formula & symmetry & system & functional & V/N [Å³ per atom] & measured \\
\hline
CsTl2TaO4 & Cm & - & N12 & 23.9 & - \\
Cu$_4$Si & I4/m & +1.5% uniaxial strain along [001] & PBEsol & 11.5 & - \\
ordered Mg$_{0.75}$Zn$_{0.25}$S & R-3m & - & r²SCAN+D4 & 17.1 & - \\
Cd$_2$HgSSe$_3$Zn & Pmm2 & - & SCAN+rVV10 & 25.9 & - \\
Ag$_2$AuIn$_2$Sb & R-3m & - & PBEsol & 23.0 & - \\
ZnGeN2 & R3m & - & r2SCAN & 11.5 & ZnGeN2 (Pna21): volume 11.40 Å³/atom (diffraction) \\
B3As2Sb & Imm2 & -1.2% biaxial strain in the (010) plane & r2SCAN & 14.8 & - \\
As$_2$BaHfO$_8$ & C2/m & at 4 GPa & r2SCAN & 14.6 & - \\
Mo$_3$Ru$_5$ & P-6m2 & - & r2SCAN & 14.3 & - \\
LaSe$_3$Y & Pnma & - & r2SCAN & 28.6 & - \\
Bi$_4$CdSr$_4$Zn & Cm & +2.4% biaxial strain in the (001) plane & r²SCAN+rVV10 & 34.6 & - \\
Al$_3$SbSe$_2$ & Immm & at 0.5 GPa & r2SCAN & 21.1 & - \\